Computed values

InSnRbBr4Cl2 (space group C2), under biaxial strain of -2.4% in the (001) plane
functional: GGA-PBEsol
V/N: 36 Å³ per atom

ordered Sc0.75In0.25N (space group I4/mmm)
functional: PET-OMAD-S (machine-learned potential)
V/N: 12 Å³ per atom

ordered Mg0.5Zn0.5Se (space group P3m1), 1.5 GPa
functional: GGA-PBEsol
V/N: 24 Å³ per atom

aluminum antimonide (AlSb) (space group P4_2/mnm), uniaxial [110] strain of -1.5%
functional: PET-MAD-S 1.6+D3(BJ) (machine-learned potential)
V/N: 30 Å³ per atom
lab value: unstrained AlSb (F-43m): volume 28.86 Å³/atom (diffraction)